Computed values

| formula | space group | case | functional | remark | volume [Å3/atom] | experimental value |
|---|---|---|---|---|---|---|
| Br4 Cl2 Rh1 Tl2 | C2/m, no. 12 | - | DFT (PBEsol) | - | 26.3 | - |
| Ga1 In6 Sr2 | P-3m1, no. 164 | - | HSE06 hybrid DFT | - | 27.6 | - |
| As1 Ca1 O6 V1 | P312, no. 149 | - | DFT (PBEsol) | - | 11.8 | - |
| Ni2 Pt1 Ti1 | P4/mmm, no. 123 | +1.5% biaxial strain in the (001) plane | DFT (PBEsol) | - | 12.7 | - |
| Ge2S2SeTe | Cm | - | r²SCAN+rVV10 | - | 23.3 | - |
| Ni9AuSn2 | P-3m1 | - | DFT (PBEsol) | - | 12.3 | - |
| Fe3Pd3Mn2 | Pmmm | - | DFT (PBEsol) | not the ground state | 13.3 | - |
| Cu1 Mn1 Rb1 Te2 | I-4m2, no. 119 | -2.4% uniaxial strain along [001] | SCAN+rVV10 | - | 27.9 | - |
| Ba2MgF6 | I4/mmm | - | r2SCAN meta-GGA | - | 14.7 | - |
| Nb3Cr3C2N4 | P3m1 | - | DFT (PBEsol) | - | 9.5 | - |
| cadmium metastannate | R-3, no. 148 | at 10 GPa | SevenNet-0 (machine-learned potential) | - | 12.7 | - |
| Se8 Ta2 Ti1 W1 | P-6m2, no. 187 | - | r²SCAN+D3(BJ) | - | 21.8 | - |
| Al8 Pd3 Pt3 | P2/m, no. 10 | - | r2SCAN meta-GGA | - | 16.3 | - |
| S5 Te1 W2 Zr1 | P3m1, no. 156 | - | r²SCAN+D3(BJ) | - | 20.4 | - |
| Ca6SO2I6 | P-31m | - | SevenNet-l3i5+D3(BJ) (machine-learned potential) | - | 27.9 | - |
| PtSTe | F-43m | - | PET-OMAD-S (machine-learned potential) | - | 24.6 | - |
| Fe1 Hf1 Pt1 Si2 | I-4m2, no. 119 | - | DFT (PBEsol) | - | 14.3 | - |
| Ge3 Pb1 Te4 | Pm, no. 6 | - | r2SCAN meta-GGA | - | 30.2 | - |
| Al1 Ir1 Lu1 | P-62m, no. 189 | -3.6% biaxial strain in the (0001) plane | r2SCAN meta-GGA | - | 18.0 | - |
| NaTaI6 | C2/m | +2% biaxial strain in the (010) plane | PET-MAD-S 1.6+D3(BJ) (machine-learned potential) | - | 39.0 | - |
| β-acetonitrile (C2H3N) | - | +1.5% uniaxial strain along [010] | rVV10 | - | 9.6 | unstrained C2H3N (Cmc21): volume 10.74 Å³/atom (206 K, diffraction) |
| CaTaNO2 | Imma | - | DFT (PBEsol) | - | 12.8 | - |
| ZrSiO4 | Cmmm | - | AM05 | - | 10.3 | ZrSiO4 (I41/amd): volume 10.86 Å³/atom (diffraction) |
| N2 O2 Pt1 | R-3m, no. 166 | - | MACE-MPA-0+D3(BJ) (machine-learned potential) | doubtful: it relaxed to a cell whose proportions differ from the given one's by over 8% | 14.7 | - |